Calculated properties

## LaNb2Al4 (I4/mmm)
PBEsol results
lowest optical phonon frequency at Γ (imaginary shown as negative): 111.0 cm⁻¹
phonon-limited in-plane resistivity ρab at 300 K: 87.50 μΩ·cm
c-axis resistivity due to electron-phonon scattering at 300 K: 42.96 μΩ·cm
λep: 0.897
electronic mean free path ℓ at 300 K: 2.219 nm

## L12 SnPt3 (Pm-3m)
PET-OMAD-S (machine-learned potential) results
ΔEf: -0.40 eV/atom
lab value: formation enthalpy -200.8 kJ/mol, or -0.5204 eV/atom (298 K, direct calorimetry)

## 2H-silicon carbide (P6_3mc), +2.4% (11-20) biaxial strain
r2SCAN+D4 results
mean atomic volume: 10.7 Å3/atom
lab value: unstrained SiC (P63mc): volume 10.34 Å³/atom (diffraction)

## AgPdYMg (F-43m)
r2SCAN results
crystallographic density Dx: 6.796 g/cm3
mean nearest-neighbour (NN) spacing: 2.962 Å
cell length a: 6.841 Å
⟨dNN⟩ (Y site, 14-fold coordination): 3.158 Å